Within HSE, Be₂PoTe [P4̄m2] is found to have an average volume per atom of 23.6 Å³ per atom.
Within r²SCAN+rVV10, NOF [P2₁2₁2₁] is found to have an incompressibility of 11 GPa.
Within r²SCAN, actinium silver oxide (AcAgO₂) [R3̄m] is found to have a volumetric mass density of 7.18 g cm⁻³, a ΔE vs. competing phases of 47 meV per atom and an E_coh of 5.34 eV per atom.
In experiments on ThCo (Cmcm), the volume is 21.16 Å³/atom (diffraction). Within r²SCAN, intermetallic ThCo [Pm3̄m] is found to have an average volume per atom of 21.9 Å³ per atom.
Within r²SCAN+rVV10, the (110) facet of rubidium gallium telluride (RbGaTe₂) [I4/mcm] (remark: about 2.2 eV more on a face of like energy) is found to have a semilocal ionization energy of 3.12 eV and an electron affinity (semilocal DFT) of 2.03 eV.
columbite Nb₂NiO₆ was studied in r²SCAN+U, where its ΔHf equals -2.65 eV per atom.
The (022̄1) facet of Al₅La₃SiO₁₄ [P3] was studied in r²SCAN, where its E_surf equals 1.28 J m⁻².
Within r²SCAN, the (151) facet of scandium tungsten boride (Sc₂W₅B₇) [Cmcm] is found to have a vacuum work function of 4.42 eV.
Within r²SCAN, pyrochlore Ru₄Pb₄O₁₃ is found to have a volumetric mass density of 8.78 g cm⁻³, a ΔE vs. competing phases of -40 meV per atom, an E_coh of 4.76 eV per atom and a density of states at the Fermi level of 0.27 per eV per atom.
Within r²SCAN, lanthanum ruthenium osmium silicide (LaRuOsSi₂) [I4̄m2] is found to have an average formation energy E_f for a vacancy set of 3.01 eV.
Within HSE, Ir2Si3S3 [R-3] is found to have a theoretical minimum direct band gap of 2.12 eV and a theoretical Eg (with SOC) of 1.76 eV.
The (311) facet of cesium sodium arsenide (Cs₂NaAs) [Cmcm] was studied in r²SCAN+rVV10 (remark: perhaps lowered by a distortion), where its E_surf equals 0.29 J m⁻².